Computed values

barium lutetium sulfide (Ba2Lu2S5) (Ima2, #46)
functional: r2SCAN meta-GGA
remark: doubtful: it includes the strain energy of another functional's geometry
energy of formation: -2.35 eV/atom

BaEuCu2Se2F2 (P4mm, #99)
functional: DFT (PBEsol)
energy of formation: -2.03 eV/atom

intermetallic La4Ga3Sn (Pmm2, #25)
functional: DFT (PBEsol)
energy of formation: -0.65 eV/atom

argon (Fm-3m, #225), pressure: 4 GPa
functional: r2SCAN+rVV10
remark: doubtful
hole mass (harmonic mean over directions): 1.530 m_e

intermetallic Y2Ni2In (Immm, #71)
functional: DFT-LDA
density of states within about 0.2 eV of the Fermi level: 0.755 states/eV per atom

intermetallic Ir3Ni (P4/mmm, #123), at the lattice parameters of Pt3Ni
functional: DFT (PBEsol)
density of states within about 0.2 eV of the Fermi level: 1.309 states/eV per atom
mean Fermi velocity: 3.624 10⁵ m/s

sodium lutetium oxide (NaLuO2) (I41/amd, #141), at the lattice parameters of NaTbO2
functional: PBEsol+SOC
calculated smallest direct gap: 3.374 eV

elemental nitrogen (Immm, #71), pressure: 3 GPa
functional: rev-vdW-DF2
calculated band gap: 6.34 eV
lab value: N2 (Pa-3): optical gap 8.5 eV (film, 6 K, VUV absorption)

Ga3TeSe2 (C2/m, #12)
functional: PET-OMat-S+D3(BJ) (machine-learned potential)
energy of formation: -0.45 eV/atom

Y2Mn3CoSi4 (P-4m2)
functional: SevenNet-l3i5 (machine-learned potential)
volume: 15.5 Å³/atom

ZrTi2GeO8 (Cm, #8), pressure: 10 GPa
functional: DFT (PBEsol)
volume: 11.3 Å³/atom

PbMgSe2 (Pmmn)
functional: rev-vdW-DF2
calculated band gap: 0.86 eV

La4Li4SiGe3 (C2, #5)
functional: r2SCAN meta-GGA
volume: 23.9 Å³/atom

intermetallic Sr4Ag3Sn (Pmm2, #25), +1% equibiaxial strain in (001)
functional: TM
calculated band gap: 0.00 eV

intermetallic NiPt (P2/m, #10), uniaxial strain ∥ [001]: +1%
functional: r2SCAN meta-GGA
net moment: 0.57 μB/atom
lab value: unstrained NiPt (disordered, Fm-3m): saturation moment per atom 0.25 μB (disordered, vibrating sample magnetometer)

cesium indium hydride (Cs2InH5) (P4/mmm, #123), +2% strain along the [110] axis, no transverse cell relaxation
functional: DFT (PBEsol)
calculated smallest direct gap: 1.950 eV

intermetallic MoRu2 (C2/m, #12), uniaxial strain ∥ [100]: +3%
functional: PET-OMat-S (machine-learned potential)
volume: 14.6 Å³/atom

tin cadmium sulfide (SnCd3S4) (Pm, #6)
functional: B3LYP
onset of strong absorption (10 per μm): 3.085 eV
reflectance at 589 nm: 20.15 %
refractive index at 589 nm: 2.629
extinction coefficient at 589 nm: 0.000
refractive index at 193 nm: 2.358
extinction coefficient at 193 nm: 1.696

Sr2AuO2I (R-3m, #166)
functional: DFT (PBEsol)
static permittivity: 8.7

intermetallic RhCo3 (P-6m2, #187), +1% strain along the [0001] axis, no transverse cell relaxation
functional: DFT-LDA
net moment: 1.31 μB/atom

Ge3SeTe2 (P3m1, #156)
functional: r2SCAN+rVV10
hole mass (harmonic mean over directions): 0.214 m_e
shear modulus (Hill average): 27.02 GPa
Young's modulus (Hill average): 65.55 GPa
elastic constant C11: 102.7 GPa
elastic constant C12: 23.76 GPa

magnesium copper phosphide (MgCu4P2) (R-3m, #166), uniaxial strain ∥ [11-20]: -1%
functional: r2SCAN meta-GGA
density of states within about 0.2 eV of the Fermi level: 0.136 states/eV per atom
energy relative to the unstrained cell: 0.252 meV/atom
uniaxial stress, positive in tension: -0.704 GPa

intermetallic FeSn4 (P4/mcc, #124), +0.5% equibiaxial strain in (001)
functional: DFT (PBEsol)
density of states within about 0.2 eV of the Fermi level: 0.457 states/eV per atom
energy relative to the unstrained cell: 0.425 meV/atom
mean in-plane stress, positive in tension: 0.501 GPa

TiMoNbO6 (P-31c)
functional: DFT (PBEsol)
remark: not the ground state
energy of formation: -2.51 eV/atom